Calculated properties

Within DFT (r2SCAN), orthorhombic Mo2CoB2 (No. 71) is found to have a vibrational Helmholtz free energy at 50 K of 66 meV/atom, a vibrational Helmholtz free energy at 100 K of 65 meV/atom, a vibrational Helmholtz free energy at 200 K of 58 meV/atom, a vibrational Helmholtz free energy at 298 K of 43 meV/atom, a vibrational Helmholtz free energy at 600 K of -39 meV/atom and a vibrational Helmholtz free energy at 1000 K of -203 meV/atom.
Holes in Ba2ZrTiS6 (R-3m) was studied in HSE06+SOC, where its thermoelectric power (TEP) at 600 K with doping of 1e+18 per cubic centimetre equals 594 μV K⁻¹, its thermoelectric power (TEP) at 600 K with doping of 1e+19 per cubic centimetre equals 412 μV K⁻¹, its thermoelectric power (TEP) at 600 K with doping of 1e+20 per cubic centimetre equals 240 μV K⁻¹ and its thermoelectric power (TEP) at 600 K with doping of 1e+21 per cubic centimetre equals 120 μV K⁻¹.
cubic MoO2 (No. 225) (at 300 K) was studied in r²SCAN+U, where its cutoff frequency for 50% of the phonon heat transport equals 127 cm-1 and its cutoff frequency for 90% of the phonon heat transport equals 436 cm-1.
Within r²SCAN+SOC, holes in tetragonal BeZnSi2As4 (No. 82) is found to have a (PF/τ)_max (300 K, abs(S) ≥ 100 μV/K) of 8.9 ×10¹⁰ W/(m K² s) and a (PF/τ)_max (600 K, abs(S) ≥ 100 μV/K) of 36 ×10¹⁰ W/(m K² s).
tetragonal CaSmCuO3Cl (No. 129) (at 300 K) was studied in DFT (r2SCAN), where its third-order anharmonic force in classically sampled thermal configurations as a percent of the harmonic force equals 17, its four-phonon scattering as a percentage of all scattering of heat-carrying phonons equals 10 and its coherences' conductivity κC as a percentage of total lattice thermal conductivity equals 12.
Within DFT (r2SCAN), tetragonal BaPdF4 (No. 140) is found to have a pressure coefficient dω/dp of the highest optical phonon of 7.0 cm-1/GPa, a Grüneisen constant of the highest-frequency vibration of 0.85, a smallest Gruneisen parameter of phonon modes at 50 cm-1 and above of -3.9 and a bulk modulus of 62 GPa.
Within r²SCAN+SOC, electrons in KC3O4N3 (C2/m) (remark: The undoped crystal's own electrons and holes change the coefficient by 10 μV/K or more up to 10¹⁸ per cm³ at 900 K, and the second set's often at heavier doping and lower temperature too. Those values hang on the gap, and on giving electrons and holes the same relaxation time. r2SCAN usually makes a gap too narrow. HSE06 gives these bands a gap of 1.61 eV) is found to have a maximum power factor divided by relaxation time at 300 K of 7.7 ×10¹⁰ W/(m K² s), a maximum power factor divided by relaxation time at 600 K of 15 ×10¹⁰ W/(m K² s) and a maximum power factor divided by relaxation time at 900 K of 17 ×10¹⁰ W/(m K² s).
Electrons in elpasolite Rb2NaYF6 was studied in r²SCAN+SOC, where its thermoelectric power (TEP) at 600 K with doping of 1e+18 per cubic centimetre equals -497 μV K⁻¹, its thermoelectric power (TEP) at 600 K with doping of 1e+19 per cubic centimetre equals -301 μV K⁻¹ and its thermoelectric power (TEP) at 600 K with doping of 1e+20 per cubic centimetre equals -126 μV K⁻¹.
Holes in Ga2TeSe2 (Cc) was studied in HSE06+SOC, where its thermoelectric power (TEP) at 600 K with doping of 1e+18 per cubic centimetre equals 565 μV K⁻¹, its thermoelectric power (TEP) at 600 K with doping of 1e+19 per cubic centimetre equals 369 μV K⁻¹, its thermoelectric power (TEP) at 600 K with doping of 1e+20 per cubic centimetre equals 191 μV K⁻¹ and its thermoelectric power (TEP) at 600 K with doping of 1e+21 per cubic centimetre equals 78 μV K⁻¹.
hexagonal YCo(CN)6 (No. 194) was studied in DFT (r2SCAN), where its vibrational Helmholtz free energy at 50 K equals 110 meV/atom, its vibrational Helmholtz free energy at 100 K equals 108 meV/atom, its vibrational Helmholtz free energy at 200 K equals 98 meV/atom, its vibrational Helmholtz free energy at 298 K equals 81 meV/atom, its vibrational Helmholtz free energy at 600 K equals -2 meV/atom and its vibrational Helmholtz free energy at 1000 K equals -162 meV/atom.
ZrS2 (Fd-3m) was studied in DFT (r2SCAN) (remark: without LO-TO splitting), where its highest Γ-point phonon frequency equals 330 cm-1. Experiment gives ZrS2 (P-3m1) a highest zone-centre phonon of 335 cm⁻¹ (Raman at room temperature).
CdI2-type HfS2 (at 600 K) was studied in r²SCAN+rVV10, where its median free path ℓ of the phonons that carry heat equals 40 nm, its median group speed of heat-conducting phonon modes equals 3.1 km/s and its median relaxation time τ of the heat carriers equals 12 ps.